Simulation summary

Calculations on Sc₂InYN₄ (P4mm, tetragonal) with DFT-PBEsol (remark: without LO-TO splitting) yield a highest zone-center phonon frequency of 607 cm⁻¹. With SevenNet-l3i5 (machine-learned potential), we obtain for Ti₄Cu (I4/mmm, tetragonal) (remark: without LO-TO splitting) a highest zone-center phonon frequency of 197 cm⁻¹. With PET-OMat-S (machine-learned potential), we obtain for Y₃Ru₂Zn (P4/mmm, tetragonal) (remark: without LO-TO splitting) a highest zone-center phonon frequency of 194 cm⁻¹. Calculations on TiRh₄ (I4/mmm, tetragonal) with DFT-PBEsol (remark: without LO-TO splitting) yield a highest zone-center phonon frequency of 240 cm⁻¹. Calculations on Ge₄SSe₃ (R3̄m, rhombohedral) with DFT-PBEsol (remark: without LO-TO splitting) yield a highest zone-center phonon frequency of 228 cm⁻¹. With PET-MAD-S 1.6 (machine-learned potential), we obtain for AuCu₂VSe₄ (P4̄2m, tetragonal) (remark: without LO-TO splitting) a highest zone-center phonon frequency of 319 cm⁻¹. With PET-OMat-S (machine-learned potential), we obtain for MgVO3 (Cmcm) (+1.6% biaxial strain in the (100) plane) (remark: without LO-TO splitting) a highest zone-center phonon frequency of 924 cm⁻¹. Calculations on Cu₂SiS₃ (Imm2, orthorhombic) with HSEsol (remark: without LO-TO splitting) yield a highest zone-center phonon frequency of 585 cm⁻¹. With DFT-PBEsol, we obtain for Li₂HgSnSeTe₃ (Cm, monoclinic) (uniaxial strain ∥ [010]: +2.4%) (remark: without LO-TO splitting) a highest zone-center phonon frequency of 371 cm⁻¹. Calculations on NiAs-type magnesium selenide (P6₃/mmc, hexagonal) with DFT (LDA) (remark: without LO-TO splitting) yield a highest zone-center phonon frequency of 376 cm⁻¹. Measurements on unstrained AlSb (F-43m) find a highest zone-centre phonon of 319 cm⁻¹ (infrared reststrahlen reflectivity). Calculations on AlSb (F-43m) (+0.8% biaxial strain in the (110) plane) with DFT (r2SCAN) (remark: without LO-TO splitting) yield a highest zone-center phonon frequency of 313 cm⁻¹. Calculations on Ti₂CO (P3̄m1, trigonal) with DFT-PBEsol (remark: without LO-TO splitting) yield a highest zone-center phonon frequency of 697 cm⁻¹.